Calculated properties

Calculations on TiAgCu (space group I4mm) (on the lattice of ZrAgCu) with DFT-PBEsol yield a wavenumber of the lowest-lying optical phonon at the Brillouin zone centre (negative if imaginary) of 129.7 cm⁻¹.
Calculations on CsMgBeBr5 (space group P1) with TASK yield a CBM effective mass of 0.45 m_0.
With DFT-PBEsol, we obtain for n = 3 Ruddlesden–Popper Sr4Ti3O10 (+0.5% biaxial strain in the (001) plane) (remark: without LO-TO splitting) a highest Γ-point phonon frequency of 736 cm⁻¹.
Calculations on Au2CdSiSe2Te2 (space group C2) with DFT-PBEsol yield a harmonic average of the effective mass of holes over crystal directions of 0.194 m_0, a Hill-averaged shear modulus G_H of 12.13 GPa, an E_VRH of 32.40 GPa, a Poisson's ratio (Hill) of 0.336 and a longitudinal wave velocity of the polycrystalline aggregate of 2.548 km s⁻¹.
Calculations on Ti2Ta (space group Cmcm) with DFT-r2SCAN yield an E_f of 0.09 eV/atom.
Calculations on Fe3AlNi2 (space group P3m1) with r2SCAN+rVV10 yield a N(E) within ~0.2 eV of E_F of 0.879 states/eV per atom, a spin polarization near the Fermi level of -62.99 % and a maximum spin magnetic moment on a single atom of 2.955 μB.
Calculations on NaHO (space group Cmc2_1) with DFT (LDA) yield a volume per atom of 9.0 Å³ per atom. As measured, NaHO (P21/m) has a volume of 10.98 Å³/atom (diffraction).
Calculations on Na2LaScSeS3 (space group Pm) (+2% biaxial strain in the (010) plane) with DFT-r2SCAN yield a strain energy per atom of 5.348 meV per atom and an average in-plane stress (σ_xx + σ_yy)/2 (tensile > 0) of 1.758 GPa.
Calculations on RbKCdTe2 (space group I-4m2) with r2SCAN+D4 yield an E_f of -0.81 eV/atom.
With DFT-PBEsol, we obtain for Rb2NaTiOF5 (space group I4mm) a low-frequency dielectric constant of 7.9.
With vdW-DF, we obtain for RhCu2Al (space group P4/mmm) an E_f of -0.43 eV/atom.
With DFT-r2SCAN, we obtain for NaInSe2 (space group C2) an E_f of -0.98 eV/atom.
Calculations on Ta4N3 (space group I4/mmm) (+2.4% uniaxial strain along [001]) with DFT (LDA) yield a volume per atom of 11.5 Å³ per atom.
With PET-OMat-S (machine-learned potential), we obtain for TiRuGa (space group Imma) an incompressibility of 155 GPa.
With DFT-HSE06, we obtain for K2NaAgF6 (space group Fm-3m) (on the lattice of K2NaCuF6) (remark: doubtful: a missing or small moment may come from starting with too little spin, or none) a wavenumber of the lowest-lying optical phonon at the Brillouin zone centre (negative if imaginary) of -2228 cm⁻¹.
Calculations on CaSc2TiO6 (space group R3) with DFT-r2SCAN yield a low-frequency dielectric constant of 20.9.